With PET-OMAD-S (machine-learned potential), we obtain for ordered Ca3AsCl1.5Br1.5 (space group Pmmm) a Voigt–Reuss–Hill shear modulus of 25.22 GPa, a VRH-averaged elastic modulus E of 62.30 GPa and an energy difference ΔE with respect to the P-4m2 ordered configuration of 2.862 meV/atom.

Calculations on Re2SnTe8W (space group Pm) with PBE+D3(BJ) yield a formation energy of 0.08 eV/atom.

Calculations on NaLiClI (space group R3m) with HSE06@PBE yield a theoretical band gap of 4.18 eV.

With PBE0, we obtain for cubic strontium fluoride (ε_biax = -2.25% in the (001) plane) a theoretical lowest direct band-gap energy E_dir of 9.979 eV.

With r2SCAN, we obtain for HfIn (space group Pm-3m) a density of states N(E) averaged over approximately EF ± 0.2 eV of 1.083 states/eV per atom and a mean magnitude of the group velocity on the Fermi surface of 4.205 10⁵ m/s.

Calculations on ordered Cd0.8Zn0.2S0.6Se0.4 (space group R3m) (ε_biax = +1.6% in the (0001) plane) with PBEsol yield a cell volume per atom of 25.4 Å3/atom.

With GFN1-xTB (tight binding), we obtain for AsB8N7 (space group Fmm2) a CBM effective mass of 0.56 m_e.

With WC, we obtain for CHfN2Zr2 (space group P-3m1) (in the unit cell of HfNb2CN2) a density of states N(E) averaged over approximately EF ± 0.2 eV of 0.269 states/eV per atom.

With PBE, we obtain for Hf5Al2C3 (space group R-3m) (-3.6% biaxial strain in the (0001) plane, other dimensions held) a mean nearest-neighbor separation of 2.363 angstrom, a shortest C–neighbor distance in the first coordination shell of 2.189 angstrom and a maximum first-shell C–neighbour separation r_max of 2.296 angstrom.

With PBE, we obtain for Rb2TaNbO6 (space group Fm-3m) a lowest zone-center optical phonon frequency (negative if imaginary) of -220.6 cm-1.

Calculations on AgNaSe (space group P4/nmm) (+1.5% biaxial (001) strain at constant perpendicular cell length) with MACE-MPA-0 (machine-learned potential) yield a lowest zone-center optical phonon frequency (negative if imaginary) of 58.74 cm-1.

With PBEsol, we obtain for gold a ρ of 18.91 g/cc, a mean nearest-neighbor separation of 2.903 angstrom, a cell parameter a of 4.105 angstrom and an average distance from the Au site to its 12 nearest neighbors of 2.903 angstrom. In experiments on it, the density is 19.3 g/cm³ (pure) and a = 4.08 Å (fcc).

With PBEsol, we obtain for Al4HfNbC5 (space group R3m) a formation energy of -0.35 eV/atom.

Calculations on MnO6Sr2Zr (space group Fm-3m) with r2SCAN yield a maximum site-projected spin moment of 2.810 μ_B.

Calculations on In2Pt (space group Fm-3m) with WC yield a density of states N(E) averaged over approximately EF ± 0.2 eV of 0.372 states/eV per atom and a mean magnitude of the group velocity on the Fermi surface of 11.53 10⁵ m/s.

Calculations on a two-dimensional crystal of S4SnZr with LDA yield a theoretical lowest direct band-gap energy E_dir of 0.673 eV.

With MACE-MPA-0 (machine-learned potential), we obtain for O9Pb3Ti2Zr (space group P-3m1) a bulk modulus K of 123 GPa.

Calculations on MgS2SeZn2 (space group Imm2) with PET-MAD-S 1.6 (machine-learned potential) yield a cell volume per atom of 21.6 Å3/atom.

Calculations on AsGaInN (space group Pm) with PBE+D3 yield a theoretical band gap of 0.00 eV.

Calculations on ordered Al0.5In0.5P0.5Sb0.5 (space group Pmm2) with PBEsol (remark: without LO-TO splitting) yield a top zone-centre optical mode of 367 cm-1.

With rigid-ion Morse (force field), we obtain for 2H-copper aluminum oxide (at 15 GPa) a cell volume per atom of 9.1 Å3/atom. In the lab, CuAlO2 (P63/mmc) at ambient pressure shows a volume of 9.99 Å³/atom (diffraction).

With PBE, we obtain for CrTiHfN3 (space group I4mm) a density of states N(E) averaged over approximately EF ± 0.2 eV of 0.353 states/eV per atom, a degree of spin polarisation around EF of -11.74 % and a maximum site-projected spin moment of 2.073 μ_B.

Calculations on AlGa2In3N6 (space group Cm) with LAK yield a theoretical band gap of 1.42 eV.

With r2SCAN, we obtain for zinc-blende aluminum phosphide a cell parameter a of 5.472 angstrom, a ρ of 2.349 g/cc and a mean nearest-neighbor separation of 2.370 angstrom. Experiment gives it a = 5.463 Å (298 K) and a density of 2.42 g/cm³ (zincblende, 298 K).